DFT results

CaZn2SeO6 (R-3), on the lattice of CaZn2TeO6 | HSE06 | theoretical smallest direct gap: 3.683 eV
rhombohedral yttrium scandium indium nitride (YSc2In2N5) (No. 166), -2.25% biaxial strain in the (0001) plane, other dimensions held | HSE06 | theoretical smallest direct gap: 2.890 eV
orthorhombic BrIOSr2 (No. 46), +0.75% biaxial strain in the (100) plane | HSE06 | theoretical smallest direct gap: 4.652 eV | energy relative to the unstrained cell: 0.408 meV/atom | mean in-plane stress, positive in tension: 0.279 GPa
trigonal lithium mercury bismuth fluoride (LiHgBiF6) (No. 143) | vdW-DF-cx | theoretical smallest direct gap: 3.808 eV
MgCd2S3 (I-4m2) | PBEsol | theoretical smallest direct gap: 1.641 eV
trigonal Al3In3NP5 (No. 156), +0.5% uniaxial strain along [1-100] | r2SCANh | theoretical smallest direct gap: 0.370 eV | energy relative to the unstrained cell: 0.232 meV/atom | uniaxial stress, positive in tension: 0.666 GPa
rhombohedral ordered In0.2Ga0.8Sb (No. 160), +1.2% biaxial strain in the (0001) plane | HSE06 | theoretical smallest direct gap: 0.331 eV | energy relative to the unstrained cell: 3.195 meV/atom | mean in-plane stress, positive in tension: 1.385 GPa
Zn2MgO3 (P-3m1) | PBE0 | theoretical smallest direct gap: 4.383 eV [measured: Zn2MgO3 (alloy, P63mc): band gap = 3.99 eV (film, optical transmission)]
monoclinic ordered Mg0.5Zn0.5Se0.25Te0.75 (No. 8) | HSE06 | theoretical smallest direct gap: 2.221 eV
zinc-blende carborundum | HSE06 | theoretical smallest direct gap: 5.780 eV [measured: smallest direct gap = 6.0 eV (3C, 298 K)]
Mg2ZnO3 (Immm), +3.6% shear strain between [010] and [100] | DD-RSH-CAM | theoretical smallest direct gap: 6.722 eV
In2ZrF6 (P-3m1) | HSE06 | theoretical smallest direct gap: 4.514 eV
orthorhombic ordered Zn0.5Cd0.5S0.5Se0.5 (No. 25) | r2SCAN | theoretical smallest direct gap: 1.457 eV [measured: Zn0.5Cd0.5S0.5Se0.5 (wurtzite, P63mc): band gap = 2.45 eV (film, 300 K, optical transmission)]
rhombohedral barium silver phosphide (Ba2AgP) (No. 166) | HSE06 | theoretical smallest direct gap: 1.418 eV | hole mass (harmonic mean over directions): 0.894 m_e | shear modulus (Hill average): 11.88 GPa | Young's modulus (Hill average): 29.89 GPa | elastic constant C11: 41.56 GPa | elastic constant C12: 12.62 GPa
SnGeSe4 (C2/m), -1.5% biaxial strain in the (100) plane | N12-SX | theoretical smallest direct gap: 0.974 eV
rhombohedral gold bismuth sulfide (AuBiS2) (No. 166) | DSH | theoretical smallest direct gap: 2.633 eV
zinc-blende GaN (F-43m), +3% shear strain between [110] and [001] | PBEsol+D3(BJ) | theoretical smallest direct gap: 1.690 eV [measured: unstrained GaN (cubic, F-43m): band gap = 3.23 eV (300 K)]
orthorhombic ordered In0.75Al0.25P0.25Sb0.75 (No. 38) | HSE06 | theoretical smallest direct gap: 0.417 eV | hole mass (harmonic mean over directions): 0.097 m_e
3R-gallium(II) selenide, -0.8% uniaxial strain along [11-20] | BEEF-vdW | theoretical smallest direct gap: 0.980 eV [measured: unstrained GaSe (R3m): band gap = 2.0 eV]
triclinic Br3ClCsCu2Tl (No. 1), -2.4% biaxial strain in the (001) plane | PBEsol | theoretical smallest direct gap: 2.651 eV
rhombohedral Ga4HgP4Se (No. 160) | evGW0@r2SCAN | theoretical smallest direct gap: 1.675 eV
tetragonal zinc thallium selenide (ZnTl2Se4) (No. 111) | PBEsol+D3(BJ) (remark: doubtful: the gap is so narrow that the bands may be crossed or inverted) | theoretical smallest direct gap: 0.079 eV
orthorhombic ordered In0.5Al0.5As0.75P0.25 (No. 25) | HSE06 | theoretical smallest direct gap: 1.665 eV
monoclinic ClCsO3 (No. 11) | mBJ | theoretical smallest direct gap: 7.718 eV
orthorhombic GeO8Si2Ti (No. 71) | DSH | theoretical smallest direct gap: 4.985 eV
RbAgSe (P63/mmc), on the lattice of KAgSe | PBEsol | theoretical smallest direct gap: 0.212 eV
tetragonal Bi2Na2O2SSe (No. 99), +0.75% uniaxial strain along [001] | HSE06 | theoretical smallest direct gap: 2.102 eV
tetragonal lithium rubidium sulfide (LiRbS) (No. 131) | r2SCAN | theoretical smallest direct gap: 2.455 eV
tetragonal ordered BaS0.25Se0.75 (No. 123), on the lattice of Sr4SSe3 | PBEsol | theoretical smallest direct gap: 1.399 eV
ScBiO3 (Cc), +3% biaxial strain in the (100) plane | HISS+SOC | theoretical smallest direct gap: 4.306 eV
orthorhombic strontium lead titanium oxide (SrPbTi2O6) (No. 25) | r2SCAN | theoretical smallest direct gap: 2.604 eV
In5Ga2P3As4 (R3m) | HSE06 | theoretical smallest direct gap: 0.622 eV | hole mass (harmonic mean over directions): 0.148 m_e